According to HSEsol, lithium aluminum ditelluride (LiAlTe2) (space group I-42d) has a calculated smallest direct band-gap energy Eg,dir of 2.96 eV, a bandgap calculated with spin–orbit coupling (SOC) of 2.72 eV, a D_calc of 4.11 g/cm³ and a formation energy with respect to competing phases of -55 meV atom⁻¹. At the HSE06 level, CdGaSbS (space group Pca21) shows a calculated smallest direct band-gap energy Eg,dir of 1.41 eV. At the HSE06 level, ideal β-cristobalite silicon(IV) oxide shows a calculated smallest direct band-gap energy Eg,dir of 7.16 eV. When SiO2 (P42/mnm) is measured, the optical gap is 8.75 eV (single crystal, 290 K, optical absorption threshold). According to r2SCAN, dialuminum trisulfide (Al2S3) (space group Cc) has a calculated smallest direct band-gap energy Eg,dir of 3.05 eV. In experiments on Al2S3 (P61), the band gap is 4.1 eV. At the HSE06 level, ScInS3 (space group Cmc21) shows a calculated smallest direct band-gap energy Eg,dir of 2.78 eV. At the HSE06 level, rhombohedral perovskite potassium metaniobate shows a calculated smallest direct band-gap energy Eg,dir of 4.62 eV and a bandgap calculated with spin–orbit coupling (SOC) of 3.64 eV. According to HSE06, Ba3TiO5 (space group I4/mcm) has a calculated smallest direct band-gap energy Eg,dir of 4.17 eV. At the HSE06 level, CuTi8O10(O2)(SO4)7 (space group P1) shows a calculated smallest direct band-gap energy Eg,dir of 1.84 eV. According to r2SCAN+D4, arsenious oxide (As2O3) (space group P21) has a calculated smallest direct band-gap energy Eg,dir of 3.97 eV. When As2O3 (monoclinic, P21/c) is measured, the band gap is 4.0 eV. At the HSE06+D3 level, CuInGeS4 (space group I-4) shows a calculated smallest direct band-gap energy Eg,dir of 2.50 eV, a bandgap calculated with spin–orbit coupling (SOC) of 2.50 eV, a D_calc of 4.36 g/cm³ and a formation energy with respect to competing phases of 0 meV atom⁻¹. Experimentally, CuInGeS4 (tetragonal) has a density of 4.09 g/cm³ (calculated from lattice parameters, X-ray). At the HSE06 level, Zn2VN3 (space group Cmc21) shows a calculated smallest direct band-gap energy Eg,dir of 2.67 eV, a D_calc of 5.38 g/cm³ and a formation energy with respect to competing phases of -42 meV atom⁻¹. When Zn2VN3 (alloy, P63mc) is measured, the band gap is 2.15 eV (film, optical transmittance edge). At the HSE06 level, BaMg2Bi2 (space group P-3m1) shows a calculated smallest direct band-gap energy Eg,dir of 1.06 eV and a bandgap calculated with spin–orbit coupling (SOC) of 0.42 eV.